Calculated properties

Crystal & Symmetry & System & measured & Functional & Result \\
\hline
D022 NbPd$_{3}$ & I4/mmm & - & - & r2SCAN & computed VBM–CBM gap 0.00 eV \\
potassium metaantimonate (KSbO$_{3}$) & R$\bar{3}$ & - & volume 15.11 Å³/atom (diffraction) & PBEsol & mean atomic volume 15.5 Å^3/atom \\
copper (Cu) & - & (001) in-plane biaxial strain of +1.5% & - & PBE & in-plane ρ$_{0}$ × λ (⊥ c) 6.789 10⁻¹⁶ Ω m²; c-axis resistivity–mean free path product 6.889 10⁻¹⁶ Ω m²; ΔE vs. the undeformed cell 1.159 meV per atom; direction-averaged in-plane stress σ$_{ip}$ (positive for tension) 1.249 GPa \\
β-carborundum & - & at a pressure of 15 GPa & SiC (β (cubic, diamond-type), F-43m) at ambient pressure: band gap 2.2 eV & r2SCAN & computed VBM–CBM gap 1.71 eV \\